First-principles data

MgCuAl2 (Cmcm)
functional: GGA-PBEsol
volume: 16.2 Å³ per atom
expt.: volume 16.55 Å³/atom (diffraction)

NaTaSO2 (P4/mmm)
functional: GGA-PBE
volume: 15.4 Å³ per atom

InGaO3 (Cm)
functional: SevenNet-0 (machine-learned potential)
volume: 12.7 Å³ per atom
expt.: InGaO3 (P63/mmc): volume 11.42 Å³/atom (diffraction)

Cd2HgZn2Se3S2 (Cm)
functional: PET-OMAD-S (machine-learned potential)
volume: 24.3 Å³ per atom